{"formula": "LiAgCo2O4", "sg": "C2/m", "case": "(010) surface, 7.1 Å film", "xc": "PBE", "work function [eV]": 4.17}
{"formula": "anatase iridium dioxide", "case": "(001) surface, 4.8 Å thick film", "xc": "PBEsol", "average distance from each atom to its closest neighbor [Å]": 1.958, "separation of the film's two opposite outermost atomic planes [Å]": 2.884, "shortest interatomic contact [Å]": 1.954}
{"formula": "Al5PAs3Sb", "sg": "Imm2, No. 44", "xc": "HSE06", "theoretical min. direct gap [eV]": 1.800}
{"formula": "chalcopyrite AIS", "case": "(110) surface, 6.3 Å thick film", "xc": "PBE", "ionization potential (IP) [eV]": 5.87}
{"formula": "demicheleite-(Cl) (bismuth sulfide chloride)", "xc": "LDA", "remark": "doubtful: it includes the strain energy of another functional's geometry", "formation energy [eV atom⁻¹]": -0.81, "measured": "formation enthalpy -208 kJ/mol, or -0.717 eV per atom (give or take 0.023, at 298 K, from decomposition pressures)"}
{"formula": "scandium indium aluminum sulfide (ScInAl2S6)", "sg": "R3, No. 146", "case": "mercury substitutional on aluminum (site 1 of 2), 1 in every 8 substituted", "xc": "r2SCAN", "energy of substitution [eV]": 4.02}
{"formula": "NiAs-type nickel bismuthide", "case": "(10-10) surface, 7.1 Å thick film", "xc": "r2SCAN", "near-Fermi-level density of states (DOS, window half-width ≈ 0.2 eV) [states/eV per atom]": 0.897}
{"formula": "lanthanum palladium germanide (LaPd2Ge2)", "sg": "I4/mmm, No. 139", "case": "(100) surface, 4.4 Å thick film", "xc": "PBE", "work function [eV]": 4.00}
{"formula": "Ta2WMoSi8", "sg": "Cmm2", "xc": "LDA", "remark": "doubtful: it includes the strain energy of another functional's geometry", "formation energy [eV atom⁻¹]": -0.48}
{"formula": "tungsten disilicide", "case": "(001) thin film, around 12 angstroms thick, outermost silicon swapped out for arsenic", "xc": "PBE+SOC", "work function [eV]": 4.90}
{"formula": "thorium ruthenium boride (ThRu2B2)", "sg": "Fddd, No. 70", "xc": "r2SCAN", "mean atomic volume [Å^3/atom]": 14.9}
{"formula": "Nb-W-Al compound NbWAl10", "sg": "P312, No. 149", "case": "cadmium substitutional on aluminum (site 1 of 5), with 10% cadmium", "xc": "PBE", "near-Fermi-level density of states (DOS, window half-width ≈ 0.4 eV) [states/eV per atom]": 0.459}